{"formula": "SrZn₄O₅ (strontium zinc oxide)", "sg": "No. 38", "case": "temperature: 300, carriers: electrons, doping: 19", "xc": "r²SCAN", "second-best-axis μn at 300 K computed with AMSET [cm² V⁻¹ s⁻¹]": 135, "Fröhlich scattering fraction for electrons in the impurity-free crystal at 300 K [%]": 74, "AMSET-calculated mobility at 300 K for an electron concentration of 10¹⁹ cm⁻³ [cm² V⁻¹ s⁻¹]": 127, "electrical conductivity at an electron concentration of 10¹⁹ cm⁻³ and 300 K (AMSET) [S/cm]": 203, "maximum figure of merit zT under electron doping at 300 K using an assumed lattice thermal conductivity": 0.09, "deformation potential constant E1 for electrons [eV]": 3.9}
{"formula": "MoAl11", "sg": "P-31m", "xc": "GGA-PBEsol", "mean linear thermal expansion coefficient at 300 K (full QHA, PBEsol) [ppm/K]": 17.9, "magnitude ratio of negative to positive mode contributions to the CTE at 300 K (PBEsol) [%]": 0.0}
{"formula": "YB3O6", "sg": "C2/c", "xc": "r²SCAN+rVV10", "wavenumber of the softest optical phonon [cm⁻¹]": 108, "wavenumber of the highest vibrational mode at the Brillouin zone center with TO–LO splitting [cm⁻¹]": 1595, "summed width of the hyperbolic frequency windows [cm⁻¹]": 783, "wavenumber of the lowest infrared-active vibration [cm⁻¹]": 166}
{"formula": "antiperovskite Ca₃PbO", "sg": "No. 221", "xc": "r²SCAN", "theoretical VBM–CBM gap [eV]": 0.19}
{"formula": "ThRu₄Sb₁₂ (thorium ruthenium antimonide)", "sg": "No. 204", "xc": "r²SCAN", "V/N [Å³/atom]": 23.8}
{"formula": "Cs₃Na₂SnAs₃ (cesium sodium tin arsenide)", "sg": "No. 189", "xc": "r²SCAN+rVV10", "formation enthalpy [eV atom⁻¹]": -0.55}
{"formula": "RbLuF₄ (rubidium lutetium fluoride)", "sg": "No. 63", "xc": "r²SCAN", "remark": "without LO-TO splitting", "ω_max(Γ) [cm⁻¹]": 537}
{"formula": "AgBi₆S₉ (silver bismuth sulfide)", "sg": "No. 12", "xc": "r²SCAN+rVV10", "V/N [Å³/atom]": 25.2, "observed": "volume = 25.48 Å³/atom (diffraction)"}
{"formula": "K2SiH2F4", "sg": "Imm2", "xc": "HSE06", "theoretical VBM–CBM gap [eV]": 7.40}
{"formula": "Nb6AlTe", "sg": "Pm-3", "xc": "isotropic Eliashberg theory in r²SCAN", "isotropic Eliashberg Tc [K]": 23.5}
{"formula": "Ca4Mn3O10", "sg": "Pbca", "xc": "r²SCAN+U, harmonic", "r²SCAN+U mean phonon frequency ⟨ω⟩ [cm⁻¹]": 359, "maximum phonon frequency (r2SCAN+U) [cm⁻¹]": 803, "phonon zero-point energy EZP from r2SCAN with a Hubbard U correction [meV/atom]": 66.8}
{"formula": "RbCo2P2", "sg": "I4/mmm", "xc": "r²SCAN", "theoretical VBM–CBM gap [eV]": 0.00}